Simulation summary

compound & symmetry & system & theory & remark & result & experiment \\
\hline
ZnHgMgS$_{3}$ & Imm2 & (100) surface plane, 7.9 Å slab & SCAN & - & ionization energy 6.0 eV & - \\
SnGaZnSb$_{3}$ & Imm2 & (100) surface plane, 8.8 Å slab & HSE06 & doubtful: it includes the strain energy of another functional's geometry & surface energy 0.5 J/m2 & - \\
NbHf$_{5}$N$_{6}$ & P$\bar{6}$m2 & V$_{\mathrm{Nb}}^{×}$ center, 48-atom host supercell & MS-PBEl & - & density of states within about 0.4 eV of the Fermi level 0.256 states/eV per atom & - \\
Al$_{2}$Ni$_{3}$PdZr$_{2}$ & P3m1 & Ni$_{\mathrm{Al}}^{×}$ center (next to 6 Ni), 32-atom host supercell, chemical potentials taken from the elemental phases & PBEsol & - & defect formation energy 1.4 eV & - \\
PdTa$_{3}$ & Cmmm & (100) surface plane, 6.9 Å slab & HSE06 & - & density of states within about 0.2 eV of the Fermi level 0.788 states/eV per atom & - \\
Cd$_{3}$PbSSe$_{3}$ & Pmm2 & Se$_{\mathrm{Pb}}^{×}$ center, 32-atom host supercell, chemical potentials taken from the elemental phases & PET-OMAD-S (machine-learned potential) & - & defect formation energy 1.2 eV & - \\
BaGa2B2O7 & Cmcm & neutral B vacancy, 24-atom cell, from the pure elements & HSE06 & doubtful: it includes the strain energy of another functional's geometry & defect formation energy 11.2 eV & - \\
V$_{2}$CaO$_{5}$ & P2$_{1}$/m & Ba$_{\mathrm{Ca}}$ center, sublattice concentration 1/4 & LC-ωPBE & - & theoretical gap between filled and empty levels 9.263 eV; net spin moment of the cell 0.000 μB; largest spin moment on one atom 0.762 μB & - \\
Mo$_{8}$V$_{3}$Ti & P$\bar{4}$m2 & - & vdW-DF & - & density of states within about 0.4 eV of the Fermi level 1.149 states/eV per atom; spin polarisation near the Fermi level 17.01 %; largest spin moment on one atom 1.122 μB & - \\
zinc germanium nitride & R3m & (11$\bar{2}$0) surface plane, 4.8 Å slab & PBEsol & - & theoretical band gap 0.6 eV & bulk ZnGeN2 (beta-NaFeO2-type orthorhombic, Pna21): band gap 3.4 eV (powder, UV-vis diffuse reflectance) \\
ZnPt$_{2}$Fe & P4/mmm & (110) surface plane, 5.9 Å slab & r2SCAN & - & net moment 1.0 μB/atom & - \\
RhAg$_{2}$Br$_{6}$ & P$\bar{3}$1m & two-dimensional crystal, 1-layer slab & PBEsol & doubtful: it includes the strain energy of another functional's geometry & energy of formation -0.5 eV/atom & - \\
AlNb$_{4}$SiC$_{2}$ & P$\bar{6}$m2 & (11$\bar{2}$0) surface plane, 7.8 Å slab & HSE06 & - & theoretical band gap 0.0 eV & - \\
Sn$_{2}$CaS$_{5}$ & Pmmn & two-dimensional crystal, 3 layers thick & r2SCAN+rVV10 & - & mean electron mass 0.29 m_e & - \\
Ta2GaC MAX phase & P63/mmc & - & N12 & - & density of states within about 0.4 eV of the Fermi level 0.348 states/eV per atom & - \\
K3NaAu2Bi2 & Pm & - & PBEsol & - & shear modulus (Hill average) 8.14 GPa; Young's modulus (Hill average) 21.33 GPa; Poisson's ratio (Hill average) 0.309 & - \\
Y$_{3}$Ge$_{2}$Si$_{2}$ & C2/m & - & r2SCAN+SOC & doubtful: it includes the strain energy of another functional's geometry & energy of formation -0.8 eV/atom & - \\
Y2CuGa & P4/mmm & Sn substituting for Ga, 1 in 8 & HSE06 & - & density of states within about 0.4 eV of the Fermi level 0.501 states/eV per atom & - \\
palmierite-type strontium orthovanadate & - & Rh$_{\mathrm{Sr}}$ center (10-fold site), sublattice concentration 1/6 & PBEsol & - & net spin moment of the cell 3 μB & - \\
CuTi$_{6}$Te$_{2}$ & - & (10$\bar{1}$0)-cut slab, film thickness ~12 Å, plane indexed on the ordered lattice, Zr replacing the outermost Ti atoms & r2SCAN & - & net moment 0.3 μB/atom & - \\
CdZn$_{2}$O$_{3}$ & Cmc2$_{1}$ & - & r2SCAN & - & volume 13 Å³/atom & - \\
CaLa2Pd2 & P4/mbm & (100) surface, 11.9 Å film & HSE06 & doubtful: it includes the strain energy of another functional's geometry & surface energy 0.9 J/m2 & - \\
C2N2H5Cl & Cmc21 & sheet, 2 layers & HISS & - & mean electron mass 2.74 m_e & - \\
L21 Co$_{2}$MnSi & - & In$_{\mathrm{Co}}$ center, doped with 6.25% indium & PBEsol & - & density of states within about 0.4 eV of the Fermi level 0.406 states/eV per atom; spin polarisation near the Fermi level 39.88 %; net spin moment of the cell 40 μB; largest spin moment on one atom 2.978 μB & - \\
lithium oxide & - & (311)-cut slab, roughly 14 Å in thickness, outermost Li sites occupied by Cu & HSEsol & - & theoretical smallest direct gap 3.493 eV & - \\
barium titanate & C2/m & (100) surface plane, 12.9 Å slab & r2SCAN & - & electron affinity 1.5 eV & BaTiO3 (phase not stated): electron affinity 3.82 eV (conduction band minimum relative to vacuum) \\
Zn$_{7}$Ta$_{6}$ & R$\bar{3}$m & (10$\bar{1}$1) surface plane, 12.8 Å slab & MACE-MPA-0 (machine-learned potential) & - & surface energy 2.1 J/m2 & - \\
CsC$_{2}$N$_{2}$I$_{3}$ & Pmmn & O$_{\mathrm{N}}$ center, sublattice concentration 1/8 & r2SCAN & - & substitution energy -1.7 eV & - \\
Al$_{5}$Ni$_{2}$CoRu$_{2}$ & P4mm & (110) surface plane, 6.2 Å slab & LDA & - & work function 4.9 eV & - \\
Sn3Ge3Se2S2Te2 & Cm & - & optB88-vdW & doubtful: it includes the strain energy of another functional's geometry & energy of formation -0.3 eV/atom & - \\
ZnNaCsS$_{2}$ & - & (001)-cut slab, ≈8-Å-thick layer, indices in the ordered crystal's lattice basis & HSE06 & - & theoretical smallest direct gap 3.068 eV & - \\
Bi$_{2}$CdCa$_{2}$ & Cmc2$_{1}$ & Hg$_{\mathrm{Cd}}$ center, sublattice concentration 1/6 & SG4 & doubtful: it includes the strain energy of another functional's geometry & substitution energy 0.1 eV & - \\